DFT results

- molybdenum chromium carbide MoCr2C (space group Cmcm), uniaxially strained by +0.75% along [100]: PET-OMat-S (machine-learned potential) ΔE vs. the undeformed cell 0.486 meV atom⁻¹, longitudinal stress in uniaxial tension (+) or compression (−) 1.938 GPa
- Nb-Cr-Ir compound NbCrIr6 (space group P4/mmm): r2SCAN computed Eg 0.00 eV
- Pd8SeS (space group P-4): WC density of states within about 0.2 eV of the Fermi energy 0.509 states/eV per atom
- MgSn4S5 (space group I4/m): r2SCAN (remark: doubtful: the cell is unstable against strain in DFT) elastic tensor component C11 77.04 GPa, elastic tensor component C12 16.17 GPa, elastic tensor component C13 20.58 GPa, elastic tensor component C33 116.1 GPa, elastic tensor component C44 -63.75 GPa
- C6H15N3O7 (space group P2_1), external pressure of 1 GPa: BEEF-vdW computed Eg 3.65 eV
- nickel tantalate (space group P-42_1m): HSE06 (remark: doubtful: it includes the strain energy of another functional's geometry) energy relative to the P42/mnm ordering 21.85 meV atom⁻¹
- carbon disulfide (space group P4_2/mnm), under biaxial strain of +1.5% in the (001) plane: HSE06+D3 (remark: without LO-TO splitting) top zone-centre optical mode 1554 1/cm; vs lab value: unstrained CS2 (Cmce): highest zone-centre phonon 1530 cm⁻¹ (ATR infrared)
- Ga2SiO5 (space group Pnma): MACE-MPA-0 (machine-learned potential) Hill shear modulus 60.48 GPa, VRH-averaged elastic modulus E 156.3 GPa, isotropic Poisson ratio (VRH) 0.292, polycrystalline longitudinal sound velocity 6.854 km/s, shear sound speed (polycrystalline) 3.712 km/s, Debye temperature from elastic constants 543.1 K
- Mg-Cd-Hf-Bi compound MgCd3Hf4Bi4 (space group Amm2): r2SCAN-L cell volume per atom 24.9 Å^3/atom
- C16H22N2O4S (space group P1), external pressure of 2 GPa: rVV10 longest H bond length in the first coordination shell 1.099 Å, ΔV/V -10.34 %
- titanium platinum boride Ti3PtB4 (space group Pmmm): r2SCAN cell volume per atom 10.3 Å^3/atom
- double perovskite Ba2MnWO6 (space group Fm-3m): r2SCAN (remark: not the ground state) calculated density 7.305 g/cm^3, mean NN distance 2.153 Å, lattice parameter along the a axis 8.214 Å, average of the 6 shortest interatomic distances from the W site 1.935 Å; vs lab value: a = 8.187 Å (cubic double perovskite, 2 K, neutron powder diffraction)
- MgScNO (space group Pbcm): OFR2 formation energy per atom -2.35 eV per atom
- manganese mercury selenide MnHg3Se4 (space group P-43m), AFM, alternating (001) planes: r2SCAN net spin moment 0.00 Bohr magnetons per atom
- Pd2Ge3 (space group P63/mmc): r2SCAN bulk modulus B 117 GPa
- strontium magnesium nickel fluoride SrMg2NiF8 (space group P2/m), spin-parallel state: M05 net spin moment 0.17 Bohr magnetons per atom
- Pd-Co compound Pd3Co7 (space group C2/m): HSE03 density of states within about 0.2 eV of the Fermi energy 0.349 states/eV per atom, spin polarization ratio near the Fermi energy -38.21 %, highest spin moment of any atom 2.263 μB
- Mg-Ti-Zn-Ga compound MgTiZnGa (space group Pmmm): PBEsol lattice parameter along the a axis 3.793 Å, cell parameter along the b axis 3.996 Å, cell parameter along the c axis 4.161 Å, calculated density 5.458 g/cm^3, mean NN distance 2.755 Å
- Y2MoO6 (space group Ccce): HSE06 computed Eg 3.60 eV
- Ir-Cu-Al compound IrCu3Al6 (space group P3m1): SCAN density of states within about 0.2 eV of the Fermi energy 0.175 states/eV per atom
- Hf3VCo4 (space group P4/mmm), +2% biaxial strain in the (001) plane: PBEsol+DMFT largest screened d-shell local moment in the paramagnetic phase 0.754 μB, maximum instantaneous local moment of a d shell 2.042 μB, effective mass enhancement 1.856
- Heusler MnCo2Ge, under biaxial strain of -3% in the (001) plane: PBEsol+SOC highest spin moment of any atom 2.965 μB, largest absolute orbital contribution to an atom's magnetic moment 0.026 μB; vs lab value: unstrained MnCo2Ge (Fm-3m): ordered moment 3.61 μB (for Mn, spin moment, neutron scattering)
- barium calcium tantalum oxide Ba2CaTaO6 (space group C2/m), under biaxial strain of +0.5% in the (001) plane: MS1 cell volume per atom 15.7 Å^3/atom
- niobium chromium carbide Nb3CrC3 (space group R3m), under biaxial strain of -0.75% in the (0001) plane: r2SCAN-L density of states within about 0.2 eV of the Fermi energy 0.291 states/eV per atom